Computed values

[vdW-DF-cx] Zr6Al2InN3 in Cmcm (remark: doubtful: it includes the strain energy of another functional's geometry): formation enthalpy = -1.33 eV/atom
[MACE-MPA-0 (machine-learned potential)] ramsdellite TiO2 in Pnma: formation enthalpy = -3.15 eV/atom [experiment: TiO2 (phase not stated): formation enthalpy -939.7 kJ/mol (298.15 K)]
[PET-OMat-S (machine-learned potential)] Hf8Si in I4/mmm: formation enthalpy = -0.09 eV/atom
[DFT (r2SCAN)] Mg8Ru4AlIn3 in Imm2: formation enthalpy = -0.12 eV/atom
[DFT (r2SCAN)] Sr4TaSbN2O6 in Amm2: formation enthalpy = -2.46 eV/atom
[r2SCAN+D4] Ga2Te5 in C2/m, 2D sheet, 1-layer slab: formation enthalpy = -0.21 eV/atom
[DFT-PBEsol] Zr2Ga in P63/mmc: formation enthalpy = -0.49 eV/atom [experiment: Zr2Ga (I4/mcm): formation enthalpy -160 kJ/mol (give or take 0.022, by direct synthesis calorimetry)]
[DFT-PBEsol] LaCrO3 in R-3c (remark: not the ground state): formation enthalpy = -2.87 eV/atom [experiment: LaCrO3 (Pnma): formation enthalpy -1536 kJ/mol (298.15 K, from solid-state cell emf measured at 875-1175 K)]
[PBEsol+D3(BJ)] BaSrCaPbSe4 in P2/m (remark: doubtful: it includes the strain energy of another functional's geometry): formation enthalpy = -1.64 eV/atom
[r2SCAN+rVV10] NiSeS5F2 in P1 (remark: doubtful: it includes the strain energy of another functional's geometry): formation enthalpy = -0.61 eV/atom
[DFT-PBEsol] Hf2ZrVMn2Si4 in Cm: formation enthalpy = -0.68 eV/atom
[vdW-DF-cx] PdIn2 in Fddd (remark: doubtful: it includes the strain energy of another functional's geometry): formation enthalpy = -0.38 eV/atom
[r2SCAN+D4] CdHgZn2S3Se in Cm (remark: doubtful: it includes the strain energy of another functional's geometry): formation enthalpy = -0.72 eV/atom
[DFT-PBEsol] BaSrIn4P4 in P2/m: formation enthalpy = -0.60 eV/atom
[hybrid DFT (HSE06)] ferroelectric orthorhombic ZrO2: formation enthalpy = -3.58 eV/atom [experiment: ZrO2 (baddeleyite, P21/c): formation enthalpy -262.7 kcal/mol]
[DFT (r2SCAN)] La4FeRuRh2Ge8 in Cm: formation enthalpy = -0.77 eV/atom
[DFT-PBEsol] Ir2ZnGa in P4/mmm: formation enthalpy = -0.33 eV/atom
[DFT-PBEsol] Hf3ZrPt4Pd8 in I4/mmm: formation enthalpy = -0.98 eV/atom
[DFT-PBEsol] Pd5Zn2Al in I4/mmm: formation enthalpy = -0.61 eV/atom
[DFT-PBEsol] BaTa2S6 in C2/m: formation enthalpy = -1.13 eV/atom
[hybrid DFT (HSE06)] Ca2LaRh in Cmcm (remark: doubtful: it includes the strain energy of another functional's geometry): formation enthalpy = -0.46 eV/atom
[MACE-MPA-0 (machine-learned potential)] La3ZnCd2Ga9 in F222: formation enthalpy = -0.50 eV/atom
[DFT-PBEsol] MnAl3 in P42/mnm: formation enthalpy = -0.20 eV/atom [experiment: MnAl3 (phase not stated): formation enthalpy -15.3 kcal/mol (298 K)]
[DFT (LDA)] W4O6I5Br3 in P1 (remark: doubtful: it includes the strain energy of another functional's geometry): formation enthalpy = -1.58 eV/atom